T2-MgAl2C2 (space group P-3m1); PBEsol on HSE06 bands+SOC; μn (directional avg., T = 300 K) 224.5 cm²/(V s); 300 K electron mobility parallel to the basal plane 232.0 cm²/(V s); electron mobility parallel to c at 300 K 209.5 cm²/(V s); mean electron mobility in the plane of strain at 300 K 220.8 cm²/(V s); electron mobility μe normal to the strain plane at 300 K 232.0 cm²/(V s); one-third of the trace of the hole mobility tensor at 300 K 55.44 cm²/(V s)
RbScS2 (space group R-3m); PBEsol on HSE06 bands+SOC; μn (directional avg., T = 300 K) 36.93 cm²/(V s); 300 K electron mobility parallel to the basal plane 41.39 cm²/(V s); electron mobility parallel to c at 300 K 28.01 cm²/(V s)
antifluorite Li2Se, (001) biaxial strain, ε = +1%; PBEsol on HSE06 bands+SOC; μn (directional avg., T = 300 K) 112.2 cm²/(V s); mean electron mobility in the plane of strain at 300 K 124.9 cm²/(V s); electron mobility μe normal to the strain plane at 300 K 86.84 cm²/(V s); one-third of the trace of the hole mobility tensor at 300 K 26.27 cm²/(V s); mean in-plane hole mobility at 300 K (plane of strain) 25.36 cm²/(V s); p-type carrier mobility at 300 K, perpendicular to the plane of applied strain 28.10 cm²/(V s)
B1 MgS; PBEsol on HSE06 bands+SOC; μn (directional avg., T = 300 K) 141.8 cm²/(V s)
zinc-blende ZnS (space group F-43m); PBEsol on HSE06 bands+SOC; μn (directional avg., T = 300 K) 460.0 cm²/(V s); one-third of the trace of the hole mobility tensor at 300 K 47.99 cm²/(V s) [expt.: electron mobility 165 cm²/(V s) (cubic, -43m, 300 K, undoped), hole mobility 0.001 m²/(V s) (cubic, 298 K)]
trigonal MgGeN2 (space group P3m1, #156), (0001) biaxial strain, ε = -1.5%; PBEsol on HSE06 bands+SOC; μn (directional avg., T = 300 K) 576.6 cm²/(V s); mean electron mobility in the plane of strain at 300 K 618.0 cm²/(V s); electron mobility μe normal to the strain plane at 300 K 494.0 cm²/(V s)
B3 BeTe, (001) biaxial strain, ε = +1.6%; PBEsol on HSE06 bands+SOC; μn (directional avg., T = 300 K) 478.0 cm²/(V s); mean electron mobility in the plane of strain at 300 K 645.6 cm²/(V s); electron mobility μe normal to the strain plane at 300 K 142.8 cm²/(V s); one-third of the trace of the hole mobility tensor at 300 K 835.8 cm²/(V s); mean in-plane hole mobility at 300 K (plane of strain) 793.1 cm²/(V s); p-type carrier mobility at 300 K, perpendicular to the plane of applied strain 921.2 cm²/(V s) [expt.: unstrained BeTe (zincblende, F-43m): hole mobility 20 cm²/(V s) (298 K)]
MgZnO2 (space group P-6m2), +2% uniaxial strain along [1-100]; PBEsol on HSE06 bands+SOC; μn (directional avg., T = 300 K) 236.8 cm²/(V s); μn (∥ stress, 300 K) 250.1 cm²/(V s); μn (⊥ stress, avg., 300 K) 230.1 cm²/(V s)
c-BP, (110) biaxial strain, ε = +0.75%; PBEsol on HSE06 bands+SOC; μn (directional avg., T = 300 K) 1461 cm²/(V s); mean electron mobility in the plane of strain at 300 K 1592 cm²/(V s); electron mobility μe normal to the strain plane at 300 K 1197 cm²/(V s); one-third of the trace of the hole mobility tensor at 300 K 2139 cm²/(V s); mean in-plane hole mobility at 300 K (plane of strain) 1374 cm²/(V s); p-type carrier mobility at 300 K, perpendicular to the plane of applied strain 3668 cm²/(V s) [expt.: unstrained BP (F-43m): electron mobility 120 cm²/(V s) (300 K, drift mobility, purest material); unstrained BP (sphalerite, low-temperature, F-43m): hole mobility 70 cm²/(V s) (298 K)]
Sr2NH (space group R-3m), -1.2% uniaxial strain along [11-20]; PBEsol on HSE06 bands+SOC; μn (directional avg., T = 300 K) 68.21 cm²/(V s); μn (∥ stress, 300 K) 59.60 cm²/(V s); μn (⊥ stress, avg., 300 K) 72.52 cm²/(V s)
zinc-blende GaSb; PBEsol on HSE06 bands+SOC; μn (directional avg., T = 300 K) 34300 cm²/(V s); mean electron mobility in the plane of strain at 300 K 34300 cm²/(V s); electron mobility μe normal to the strain plane at 300 K 34300 cm²/(V s); one-third of the trace of the hole mobility tensor at 300 K 934.8 cm²/(V s); mean in-plane hole mobility at 300 K (plane of strain) 934.8 cm²/(V s); p-type carrier mobility at 300 K, perpendicular to the plane of applied strain 934.8 cm²/(V s) [expt.: electron mobility 4000 cm²/(V s) (ZnS type), hole mobility 1400 cm²/(V s) (sphalerite, 298 K)]
antifluorite Mg2Si, (001) biaxial strain, ε = -0.8%; PBEsol on HSE06 bands+SOC; μn (directional avg., T = 300 K) 567.0 cm²/(V s); mean electron mobility in the plane of strain at 300 K 516.9 cm²/(V s); electron mobility μe normal to the strain plane at 300 K 667.1 cm²/(V s); one-third of the trace of the hole mobility tensor at 300 K 175.3 cm²/(V s); mean in-plane hole mobility at 300 K (plane of strain) 182.1 cm²/(V s); p-type carrier mobility at 300 K, perpendicular to the plane of applied strain 161.6 cm²/(V s) [expt.: unstrained Mg2Si (Fm-3m): electron mobility 400 cm²/(V s) (298 K), hole mobility 65 cm²/(V s) (300 K, Hall mobility)]
antifluorite Na2S (space group Fm-3m); PBEsol on HSE06 bands+SOC; μn (directional avg., T = 300 K) 85.52 cm²/(V s); mean electron mobility in the plane of strain at 300 K 85.52 cm²/(V s); electron mobility μe normal to the strain plane at 300 K 85.52 cm²/(V s)
rhombohedral RbYS2 (space group R-3m, #166); PBEsol on HSE06 bands+SOC; μn (directional avg., T = 300 K) 34.91 cm²/(V s); 300 K electron mobility parallel to the basal plane 38.26 cm²/(V s); electron mobility parallel to c at 300 K 28.22 cm²/(V s); mean electron mobility in the plane of strain at 300 K 38.26 cm²/(V s); electron mobility μe normal to the strain plane at 300 K 28.22 cm²/(V s)
tetragonal Al2PAs (space group P-4m2, #115); PBEsol on HSE06 bands+SOC; μn (directional avg., T = 300 K) 637.0 cm²/(V s); 300 K electron mobility parallel to the basal plane 534.2 cm²/(V s); electron mobility parallel to c at 300 K 842.8 cm²/(V s); mean electron mobility in the plane of strain at 300 K 534.2 cm²/(V s); electron mobility μe normal to the strain plane at 300 K 842.8 cm²/(V s); one-third of the trace of the hole mobility tensor at 300 K 149.6 cm²/(V s)
cubic AlAs; PBEsol on HSE06 bands+SOC; μn (directional avg., T = 300 K) 459.9 cm²/(V s); one-third of the trace of the hole mobility tensor at 300 K 189.7 cm²/(V s) [expt.: electron mobility 294 cm²/(V s) (300 K, Hall mobility, relatively pure samples), hole mobility 105 cm²/(V s) (300 K, Hall mobility, relatively pure samples)]
rhombohedral YScAl2N4 (space group R-3m, #166); PBEsol on HSE06 bands+SOC; μn (directional avg., T = 300 K) 372.4 cm²/(V s); 300 K electron mobility parallel to the basal plane 367.2 cm²/(V s); electron mobility parallel to c at 300 K 382.7 cm²/(V s); one-third of the trace of the hole mobility tensor at 300 K 278.7 cm²/(V s); hole mobility in the ab plane at 300 K 161.3 cm²/(V s); μh along c at 300 K 513.3 cm²/(V s)
tetragonal GeSiC2 (space group P-4m2, #115), (100) biaxial strain, ε = -1%; PBEsol on HSE06 bands+SOC (remark: doubtful); μn (directional avg., T = 300 K) 1429 cm²/(V s); mean electron mobility in the plane of strain at 300 K 1607 cm²/(V s); electron mobility μe normal to the strain plane at 300 K 1073 cm²/(V s); one-third of the trace of the hole mobility tensor at 300 K 530.5 cm²/(V s); mean in-plane hole mobility at 300 K (plane of strain) 763.3 cm²/(V s); p-type carrier mobility at 300 K, perpendicular to the plane of applied strain 64.84 cm²/(V s)
tetragonal GaInN2 (space group P-4m2, #115); PBEsol on HSE06 bands+SOC; μn (directional avg., T = 300 K) 2905 cm²/(V s); 300 K electron mobility parallel to the basal plane 3013 cm²/(V s); electron mobility parallel to c at 300 K 2689 cm²/(V s); one-third of the trace of the hole mobility tensor at 300 K 121.4 cm²/(V s); hole mobility in the ab plane at 300 K 129.2 cm²/(V s); μh along c at 300 K 105.8 cm²/(V s)
GaAlO3 (space group R3m), -0.5% biaxial strain in the (0001) plane; PBEsol on HSE06 bands+SOC; μn (directional avg., T = 300 K) 96.12 cm²/(V s); mean electron mobility in the plane of strain at 300 K 108.5 cm²/(V s); electron mobility μe normal to the strain plane at 300 K 71.43 cm²/(V s)
CaMg2N2 (space group P-3m1), -0.8% biaxial strain in the (0001) plane; PBEsol on HSE06 bands+SOC; μn (directional avg., T = 300 K) 308.9 cm²/(V s); mean electron mobility in the plane of strain at 300 K 276.1 cm²/(V s); electron mobility μe normal to the strain plane at 300 K 374.3 cm²/(V s)
B1 MgSe; PBEsol on HSE06 bands+SOC; μn (directional avg., T = 300 K) 146.1 cm²/(V s); one-third of the trace of the hole mobility tensor at 300 K 23.82 cm²/(V s)
trigonal InAlN2 (space group P3m1, #156), (0001) biaxial strain, ε = +0.8%; PBEsol on HSE06 bands+SOC; μn (directional avg., T = 300 K) 915.6 cm²/(V s); mean electron mobility in the plane of strain at 300 K 901.0 cm²/(V s); electron mobility μe normal to the strain plane at 300 K 944.7 cm²/(V s); one-third of the trace of the hole mobility tensor at 300 K 34.95 cm²/(V s); mean in-plane hole mobility at 300 K (plane of strain) 44.33 cm²/(V s); p-type carrier mobility at 300 K, perpendicular to the plane of applied strain 16.21 cm²/(V s)
w-BN (space group P63mc); PBEsol on HSE06 bands+SOC; μn (directional avg., T = 300 K) 2493 cm²/(V s); 300 K electron mobility parallel to the basal plane 2274 cm²/(V s); electron mobility parallel to c at 300 K 2931 cm²/(V s); one-third of the trace of the hole mobility tensor at 300 K 486.9 cm²/(V s); hole mobility in the ab plane at 300 K 550.6 cm²/(V s); μh along c at 300 K 359.5 cm²/(V s) [expt.: BN (cubic, F-43m): electron mobility 200 cm²/(V s) (300 K), hole mobility 500 cm²/(V s) (300 K, p-type, acceptor concentration 5e18 cm-3), hole mobility 500 cm²/(V s) (5e+18 carriers per cm³, Hall mobility, p-type); BN (zincblende, F-43m): electron mobility 200 cm²/(V s) (n-type, highest achieved, donor density 6e16 cm-3)]